rhombohedral CdPb$_{3}$S$_{2}$Se$_{2}$ (space group #160); r²SCANh+SOC; calculated smallest direct gap 0.987 eV
monoclinic I$_{2}$Cl (space group #5); rVV10; volume 37.2 Å³/atom
rhombohedral In$_{4}$AlAsBi$_{4}$ (space group #160), lattice fixed to that of In$_{4}$AlAsSb$_{4}$; PBEsol; calculated band gap 0.00 eV
trigonal Na$_{6}$OTe$_{2}$ (space group #164); r²SCAN+D4; formation energy -1.18 eV/atom
rhombohedral NaCsS (space group #166); vdW-DF; volume 36.5 Å³/atom; vs experimental value: NaCsS (P4/nmm): volume 30.43 Å³/atom (diffraction)
monoclinic BiSrS$_{2}$Cl (space group #12); r2SCAN (remark: without LO-TO splitting); highest zone-center phonon frequency 299 cm-1
chalcopyrite AgGaSe2 (space group I-42d); HSE06; volume 25.1 Å³/atom; vs experimental value: volume 24.42 Å³/atom (diffraction)
tetragonal GePb$_{4}$C$_{4}$Sn (space group #82); r2SCAN; formation energy 1.10 eV/atom
BaMgLi2V2O8 (space group P-3); PBEsol (remark: doubtful); hole mass (harmonic mean over directions) 2.955 m_e
tetragonal CuGeP$_{2}$ (space group #122), under biaxial strain of +2% in the (001) plane, other dimensions fixed; LDA; density of states within about 0.2 eV of the Fermi level 0.491 states/eV per atom; energy relative to the unstrained cell 8.610 meV/atom; mean in-plane stress, positive in tension 3.806 GPa
Ti2W5 (space group R-3m); WC; density of states within about 0.2 eV of the Fermi level 0.825 states/eV per atom
Na2AgPO4 (space group I-42m); r²SCAN+D3(BJ)-ATM (remark: doubtful: it includes the strain energy of another functional's geometry); formation energy -1.99 eV/atom
hexagonal BaSe (space group #194); HSE06; calculated smallest direct gap 2.877 eV; vs experimental value: BaSe (NaCl structure, Fm-3m): smallest direct gap 3.66 eV (2 K, at X)
cubic RhW$_{2}$ (space group #227), lattice fixed to that of Cr$_{2}$Rh; r2SCAN (remark: without LO-TO splitting); highest zone-center phonon frequency 466 cm-1
monoclinic La$_{6}$N$_{4}$TeS (space group #12); HSE06; density of states within about 0.4 eV of the Fermi level 0.196 states/eV per atom
cubic InRhTiMg (space group #216); PET-OMat-S+D3(BJ) (machine-learned potential) (remark: without LO-TO splitting); highest zone-center phonon frequency 313 cm-1
Sc3InN4 (space group Pmmm), -2.4% biaxial strain in the (010) plane; AM05; calculated smallest direct gap 0.623 eV
monoclinic YLiI$_{4}$ (space group #12); r²SCAN+D3(BJ) (remark: doubtful); mean electron effective mass 0.88 m_e
1T-HfS$_{2}$; rev-vdW-DF2; volume 22.2 Å³/atom
GaBP2 (space group P3m1), +1.6% biaxial strain in the (10-10) plane; r2SCAN; volume 16.2 Å³/atom
cubic Mg$_{3}$BeS$_{4}$ (space group #215); r2SCAN; mean electronic relative permittivity 4.054; long-wavelength refractive index (mean over directions) 2.014; birefringence (extraordinary less ordinary index) 0.000
trigonal Cd$_{2}$MgS$_{3}$ (space group #164), (0001) biaxial strain, ε = +1.5%; r2SCAN; static dielectric constant 26.0
tetragonal NiMn$_{2}$Cr (space group #123); PBEsol (remark: doubtful); net magnetic moment 1.05 μB/atom
monoclinic BiIn$_{2}$SbS$_{2}$ (space group #8), -2% [010] uniaxial strain; r²SCAN+D3(BJ); lowest optical phonon at the zone centre (negative if imaginary) 43.00 cm⁻¹